{"compound": "AlF6Mo", "space_group": "Fm-3m, cubic", "method": "Hartree-Fock", "maximum atom-resolved spin moment [Bohr magnetons]": 2.733}
{"compound": "Co4Mo2TaV", "space_group": "P-4m2, tetragonal", "method": "r2SCAN meta-GGA", "electronic density of states near the Fermi level (within about 0.2 eV) [states/eV per atom]": 1.190}
{"compound": "Li8TiSnO8", "space_group": "Amm2", "method": "DFT-LDA", "remark": "doubtful: it includes the strain energy of another functional's geometry", "heat of formation [eV per atom]": -2.36}
{"compound": "Co2FeNi3", "space_group": "P4/mmm, tetragonal", "method": "DFT (PBEsol)", "density [g cm⁻³]": 9.214, "nearest-neighbor distance averaged over all atoms [Å]": 2.433, "length of lattice vector a [Å]": 2.433, "unit-cell edge length c [Å]": 10.65, "average Co-site bond length (12 nearest neighbors) [Å]": 2.452}
{"compound": "gillespite-type CrO10Si4Sr", "method": "vdW-DF-cx", "magnetization M [μB per atom]": 0.25}
{"compound": "CdCu2S3SeSi", "space_group": "Cm, monoclinic", "method": "r2SCAN meta-GGA", "heat of formation [eV per atom]": -0.60}
{"compound": "Cl2Fe2O4Sr3", "space_group": "I4/mmm, tetragonal", "method": "HSE06 hybrid DFT", "remark": "doubtful: it includes the strain energy of another functional's geometry", "heat of formation [eV per atom]": -2.25}
{"compound": "CuPt2NiAl4", "space_group": "Cmmm", "method": "DFT (PBEsol)", "electronic density of states near the Fermi level (within about 0.2 eV) [states/eV per atom]": 0.298}
{"compound": "CsNbO3 (caesium niobate)", "space_group": "R3m, rhombohedral", "method": "vdW-DF-cx", "average electron effective mass [m₀]": 1.69}
{"compound": "Al2Ga2N7Sc3", "space_group": "R3m, rhombohedral", "system": "-1.2% uniaxial strain along [11-20]", "method": "HSE06 hybrid DFT", "length of lattice vector a [Å]": 3.039, "unit-cell edge length c [Å]": 51.81, "density [g cm⁻³]": 5.166, "nearest-neighbor distance averaged over all atoms [Å]": 2.112, "smallest first-neighbour distance of gallium [Å]": 2.099, "distance from gallium to the furthest atom in its first coordination sphere [Å]": 2.168}
{"compound": "CSe2 (carbon diselenide)", "space_group": "P-3m1, trigonal", "method": "r2SCAN+rVV10", "electronic density of states near the Fermi level (within about 0.2 eV) [states/eV per atom]": 0.572, "mean Fermi speed [10⁵ m/s]": 6.142, "relative energy E_rel (reference: Pnma structure) [meV/atom]": 765.7}
{"compound": "AlFe3Ta2", "space_group": "P4/mmm, tetragonal", "method": "DFT (PBEsol)", "density [g cm⁻³]": 11.68, "nearest-neighbor distance averaged over all atoms [Å]": 2.567, "length of lattice vector a [Å]": 2.989, "unit-cell edge length c [Å]": 8.853, "average Ta-site bond length (14 nearest neighbors) [Å]": 2.760}
{"compound": "CaIrO3-type iron sesquioxide", "experiment": "Fe2O3 (α, corundum, R-3c): ordered moment 5 μB (for Fe)", "method": "r2SCAN meta-GGA", "electronic density of states near the Fermi level (within about 0.2 eV) [states/eV per atom]": 0.232, "spin polarisation in the vicinity of the Fermi level [%]": 56.57, "maximum atom-resolved spin moment [Bohr magnetons]": 4.111}
{"compound": "Cl3CsGa", "space_group": "Pm-3m, cubic", "system": "started as P1", "method": "WC", "electronic density of states near the Fermi level (within about 0.2 eV) [states/eV per atom]": 0.178, "relative energy E_rel (reference: Pm-3m structure) [meV/atom]": 0.00}
{"compound": "2H-tantalum ditelluride", "experiment": "TaTe2 (C2/m): band gap 0 eV (metallic, no gap)", "method": "r2SCAN+rVV10", "computed band-gap energy [eV]": 0.00}
{"compound": "PbS2Sn", "space_group": "Amm2, orthorhombic", "system": "+2% biaxial strain in the (001) plane, other dimensions held", "method": "r2SCAN+rVV10", "m_h* (harmonic average over directions) [m₀]": 0.240, "energy relative to the unstrained structure [meV/atom]": 8.012, "average in-plane stress (tensile positive) [GPa]": 2.465}
{"compound": "ordered Sn0.5Ge0.25Si0.25P", "space_group": "I-4, tetragonal", "method": "SevenNet-l3i5 (machine-learned potential)", "remark": "doubtful: it relaxed to a cell whose proportions differ from the given one's by over 8%; without LO-TO splitting", "maximum zone-center phonon frequency (no LO-TO splitting) [cm⁻¹]": 439}
{"compound": "calcite-type FeBO3", "space_group": "R-3c", "system": "+2% uniaxial strain along [0001], other dimensions held", "method": "SevenNet-0 (machine-learned potential)", "energy relative to the unstrained structure [meV/atom]": 2.212, "stress along the uniaxial loading direction (positive for tension) [GPa]": 3.778}
{"compound": "2H β-gallium(II) selenide", "system": "-0.5% uniaxial strain along [0001]", "experiment": "unstrained GaSe (P63/mmc): volume 24.13 Å³/atom (diffraction)", "method": "rev-vdW-DF2", "V/N [Å³ per atom]": 24.9}
{"compound": "Co6Ru", "space_group": "C2/m, monoclinic", "system": "+1% biaxial strain in the (100) plane, other dimensions held", "method": "DFT (PBEsol)", "remark": "doubtful", "energy relative to the unstrained structure [meV/atom]": 3.134}
{"compound": "Pb5ZnSe6", "space_group": "C2/m", "system": "+2% uniaxial strain along [001]", "method": "GFN1-xTB (tight binding)", "energy relative to the unstrained structure [meV/atom]": 0.455, "stress along the uniaxial loading direction (positive for tension) [GPa]": 0.205}
{"compound": "3R-molybdenum(IV) sulfide", "experiment": "volume 17.73 Å³/atom (diffraction)", "method": "PET-OMAD-S+D3(BJ) (machine-learned potential)", "V/N [Å³ per atom]": 16.2}
{"compound": "FeNi6Ge", "space_group": "P4/mmm", "system": "+0.8% uniaxial strain along [001]", "method": "DFT (PBEsol)", "V/N [Å³ per atom]": 10.8}
{"compound": "CdFHO", "space_group": "Pmn2_1, orthorhombic", "method": "r2SCAN meta-GGA", "heat of formation [eV per atom]": -1.69}
{"compound": "CaLa2O6Zr", "space_group": "R-3, rhombohedral", "method": "HSE06 hybrid DFT", "length of lattice vector a [Å]": 5.980, "unit-cell edge length c [Å]": 14.46, "density [g cm⁻³]": 5.619, "nearest-neighbor distance averaged over all atoms [Å]": 2.169}
{"compound": "ordered CsHgBrI1.5Cl0.5", "space_group": "Pm, monoclinic", "system": "-0.8% uniaxial strain along [001]", "method": "HSE06 hybrid DFT", "remark": "doubtful: it relaxed to a cell whose proportions differ from the given one's by over 8%", "computed band-gap energy [eV]": 3.39}
{"compound": "Co3Cr2Mn", "space_group": "C2/m, monoclinic", "method": "r2SCAN meta-GGA", "V/N [Å³ per atom]": 10.4}
{"compound": "AgBr6Cs2Cu", "space_group": "I4/mmm, tetragonal", "system": "+3% biaxial strain in the (001) plane", "method": "DFT (PBEsol)", "energy relative to the unstrained structure [meV/atom]": 7.981, "average in-plane stress (tensile positive) [GPa]": 1.304}
{"compound": "Ag2PdHg2Cl8", "space_group": "C2/m", "method": "r2SCAN meta-GGA", "computed direct band gap [eV]": 1.383}
{"compound": "Ga4BP5", "space_group": "R3m", "system": "at 3 GPa", "method": "DFT (PBEsol)", "V/N [Å³ per atom]": 17.8}
{"compound": "CdSe2Sn4Te3", "space_group": "R3m, rhombohedral", "system": "on the lattice of Pb4CdSe2Te3", "method": "WC", "computed direct band gap [eV]": 0.585}
{"compound": "LiFeO2 (lithium iron(III) oxide)", "space_group": "I4_1/amd, tetragonal", "system": "spins up-up-down-down", "method": "DFT (PBEsol)", "nearest-neighbor distance averaged over all atoms [Å]": 1.947}